CeRuAg2 in P4/nmm by PBE => density 9.61 g/cm3, E_compound − E_competing phases 91 meV atom⁻¹, cohesive energy 4.13 eV per atom, electronic density of states at the Fermi level N(E_F) 1.08 per eV per atom
MnFeGe in P4/nmm by r2SCAN+rVV10 => ΔH_f -0.15 eV per atom
Cs2ScGaBr6 in Fm-3m by HSE06 => calculated E_g^dir 3.34 eV
cuprous aluminum chloride in Pmn21 by HSE06 => calculated E_g 4.62 eV; vs lab value: CuAlCl4 (P-42c): optical gap = 4.39 eV (powder, diffuse reflectance)
WRu4Al3 in Im-3m by r2SCAN => net spin moment 0.00 μB/atom
magnesium tetrahydroaluminate in C2, NM calculation by vdW-DF-cx => atomic volume 9.7 Å^3/atom
CaPbTeO6 in P312 by r2SCAN => K_0 98 GPa
NbSi2CN3 in P3m1 by r2SCAN+rVV10 => ΔH_f -0.75 eV per atom
AuCdGa in P-62m by r2SCAN => density 11.03 g/cm3, E_compound − E_competing phases 51 meV atom⁻¹, cohesive energy 2.60 eV per atom, electronic density of states at the Fermi level N(E_F) 0.36 per eV per atom
LaGdPtTe3 in Cmcm by r2SCAN => net spin moment 0.00 μB/atom
(H2O2)(Cl2)2 in P21/c by r2SCAN+D4 => calculated E_g 2.63 eV
LaCuSnS3 in P21/m by r2SCAN => ΔH_f -1.25 eV per atom
Mn2FeSbO6 in R3 by r2SCAN => ΔH_f -1.79 eV per atom
BiCuO3 in R3c by r2SCAN => density 9.09 g/cm3, E_compound − E_competing phases 64 meV atom⁻¹, cohesive energy 3.86 eV per atom
Cr2NiB2 in Immm, NM calculation by r2SCAN => shear modulus G 189 GPa, elastic modulus (E) 471 GPa
NaCu2Ni2Te3 in P-6m2 by r2SCAN => net spin moment 0.00 μB/atom
TeSeO4 in Ima2 by PBE => ΔH_f -0.86 eV per atom
NaCo4F10 in C2/c by r2SCAN+U => density 4.19 g/cm3, E_compound − E_competing phases 39 meV atom⁻¹
AsBr3Cl14 in R3 by r2SCAN+D4 => atomic volume 28.5 Å^3/atom
KFeBO4 in P21/c by r2SCAN+U => density 2.62 g/cm3, E_compound − E_competing phases 114 meV atom⁻¹
Y2Hf5O13 in C2 by PBE => density 8.65 g/cm3, E_compound − E_competing phases 50 meV atom⁻¹, cohesive energy 7.51 eV per atom
BiSnI2 in R-3m by r2SCAN => net spin moment 0.00 μB/atom
Ba3CdZr4O12 in Amm2 by the learned potential PET-MAD, at its own relaxed structure and not DFT's => average atomic volume calculated with a machine-learning force field (MLFF) 14.31 Å^3/atom, ML-potential formation energy E_form -3.426 eV per atom, MLIP-predicted energy above the convex hull of competing phases 53 meV atom⁻¹
diarsenic trioxide in P21 by r2SCAN+D4 => density 4.07 g/cm3, E_compound − E_competing phases 10 meV atom⁻¹; vs lab value: As2O3 (phase not stated): density = 3.865 g/cm³ (289 K, specific gravity 60/60 F)
Al2B2P2O11 in Cm by PBE => calculated E_g^dir 5.79 eV
Ti3Cr3BP2 in P-62m by r2SCAN => atomic volume 12.3 Å^3/atom
Ni4MnO5 in R-3m, double counting: following, kelvin: 600 by PBEsol+DMFT at 600 K, paramagnetic => DMFT spectral gap in the paramagnetic state 4.0 eV, maximum persistent local moment μ_loc (one Cartesian component, paramagnetic DMFT) 4.8 μB, largest DMFT instantaneous on-site magnetic moment (z component) 4.83 μB
UFe2C2 in P-3m1 by r2SCAN => net spin moment 0.00 μB/atom
TlBSe3 in Cc by PBE => ΔH_f -0.24 eV per atom
BaPd(IO3)4 in P1 by r2SCAN => density 5.15 g/cm3, E_compound − E_competing phases -6 meV atom⁻¹, cohesive energy 3.24 eV per atom
Sr2CuFeO3S in P4/nmm by r2SCAN => density 5.26 g/cm3, E_compound − E_competing phases -5 meV atom⁻¹, cohesive energy 5.07 eV per atom
LiMn2FeC in P4/mmm by r2SCAN => maximum magnetic moment on an individual atom 3.43 μB, spontaneous magnetization 0.00 T, unsigned degree of spin polarisation at E_F 0.0 %, energetic preference for ferromagnetism over the lowest-lying alternative ordering -22.5 meV per magnetic atom